Calculated properties

Crystal	Space group	System	Method	Remark	Highest phonon wavenumber at q = 0 (without LO–TO splitting) [1/cm]	measured
tetragonal Rb2CdF2Br2	I4/mmm	lattice fixed to that of Rb2CdF2Cl2	r²SCAN	without LO-TO splitting	316	-
tetragonal intermetallic MnAlSn	I4mm	-	r²SCAN	without LO-TO splitting	375	-
cubic intermetallic HfZrCo4	F-43m	-	r²SCAN	without LO-TO splitting	313	-
orthorhombic intermetallic Ta3In	Cmmm	-	PBEsol	without LO-TO splitting	176	-
BaO	P63/m	-	r²SCAN	without LO-TO splitting	405	BaO (Fm-3m): highest zone-centre phonon 146 cm⁻¹ (infrared TO mode)
hexagonal delafossite YCuO2	-	under uniaxial strain of -1.6% in the [0001] direction	r²SCAN+D3(BJ)-ATM	without LO-TO splitting	760	-
MnCd3O4	Pmmm	on the lattice of MgCd3O4	r²SCAN	without LO-TO splitting	478	-
CaSn2	P-3m1	+4.5% uniaxial strain along [11-20]	r²SCAN	without LO-TO splitting	166	-
monoclinic silver cadmium gallium selenide AgCdGaSe3	Cm	-	PBEsol	without LO-TO splitting	260	-
tetragonal In4PAs3	P-4m2	-	PET-OMAD-S (machine-learned potential)	without LO-TO splitting	301	-
monoclinic PbCd3Se2S2	C2	under +4.5% shear between [001] and [010]	PBEsol	without LO-TO splitting	286	-
trigonal Ge2In2S5	P-3m1	-	rVV10	without LO-TO splitting	301	-